First-principles data

At the HLE17 level, neutral Cu in an interstitial position (Cu_i) in ordered In0.75Ga0.25P (space group I-42m, tetragonal) (supercell size: 32 atoms) shows a theoretical widest gap near the Fermi level of 0.995 eV and a theoretical gap between filled and empty levels of 0.000 eV. As measured, In0.75Ga0.25P (P63mc) has a band gap of 1.6 eV (nanostructure, 10 K, photoluminescence assigned to band-to-band emission).
At the r2SCAN level, an Ir atom occupying an Au lattice site (Ir_Au) (next to 10 Au and 2 Sn) in zeta′-Au5Sn (substituted fraction x = 1/20) (remark: doubtful) shows a density of states within about 0.4 eV of the Fermi level of 0.338 states/eV per atom.
According to OFR2, Sr2Ag6In (space group P-3m1) has a density of states within about 0.4 eV of the Fermi level of 0.410 states/eV per atom.
According to r2SCAN, TiBi2(100) surface (space group Fddd, orthorhombic) (8.6 Å slab) has a density of states within about 0.2 eV of the Fermi level of 0.735 states/eV per atom.
According to PET-OMat-S (machine-learned potential), a neutral Mg-on-In antisite (Mg_In) (next to 3 Ca and 6 Mg) in CaMgIn (space group P31m, trigonal) (27-atom supercell, elemental reference states) has a formation energy of 0.95 eV.
At the HSE06 level, a P atom occupying a C lattice site (P_C) in Cr4GeC2As (space group P-6m2, hexagonal) (substituted fraction x = 1/8) (remark: doubtful) shows a net spin moment of the cell of 44.17 μB.
At the PBEsol level, LuBiO3(11-20) surface (space group R3c, rhombohedral) (11.8 Å slab) shows an ionization energy of 5.62 eV.
At the PBEsol level, Sb substituting for Te (site 2 of 3) in Cd6SSe2Te3 (space group Cm) (16.7% Sb) shows a theoretical gap between filled and empty levels of 0.000 eV.
According to optB86b-vdW, Zr3Hf3Ge2P (space group P-62m) has a theoretical band gap of 0.00 eV.
According to PBEsol, Bi substituting for Te in Cs2PdSeTe (space group Cm) (1 in 7) has a net spin moment of the cell of 1 μB and a largest spin moment on one atom of 0.213 μB.
At the PBEsol level, a Sn atom occupying an Al lattice site (Sn_Al) in SrGaAlS4 (space group P4/nbm, tetragonal) (substituted fraction x = 1/4) shows a net spin moment of the cell of 1 μB and a largest spin moment on one atom of 0.176 μB.
According to HSE06, ZrTi4Mn (space group C2/m, monoclinic) has a density of states within about 0.4 eV of the Fermi level of 0.535 states/eV per atom.